As measured, GaN5O14 (C2) at ambient pressure has a volume of 12.78 Å³/atom (173 K, diffraction). When GaN5O14 in I-4 (at 4.5 GPa) is calculated with rev-vdW-DF2, the volume is 10.4 Å³ per atom.
When NbMoRu2 in P4/mmm (+1.5% biaxial strain in the (100) plane) is calculated with PET-OMAD-S (machine-learned potential) (remark: without LO-TO splitting), the highest zone-center phonon frequency is 206 cm⁻¹.
When BaLa2ZrO6 in P21/c (-3% uniaxial strain along [010]) is calculated with hybrid DFT (HSE06), the theoretical band gap is 3.76 eV.
We ran HSEsol on AuCuHgI4 in P222 and found that its theoretical band gap is 1.31 eV.
We ran MACE-MPA-0 (machine-learned potential) on HfRu2IrO8 in Pmmm (+1.5% biaxial strain in the (100) plane) and found that its energy relative to the unstrained cell is 4.571 meV/atom and its mean in-plane stress, positive in tension is 4.148 GPa.
We ran MACE-MPA-0 (machine-learned potential) on SrPbTi2O6 in I4mm and found that its elastic constant C11 is 279.9 GPa, its elastic constant C12 is 75.42 GPa, its elastic constant C13 is 71.92 GPa, its elastic constant C33 is 79.39 GPa and its elastic constant C44 is -3.01 GPa.
As measured, MnTe (P63/mmc) has an ordered moment of 4.62 μB (for Mn, at 2 K, by neutron diffraction, on a single crystal). When MnTe in P63/mmc is calculated with AM05, the mean Fermi velocity is 3.262 10⁵ m/s and the largest spin moment on one atom is 3.714 μB.
In experiments on CdSe (F-43m), the band gap is 1.7 eV (zincblende, 300 K). When zinc-blende CdSe in F-43m is calculated with HSE06@PBE, the theoretical smallest direct gap is 1.388 eV.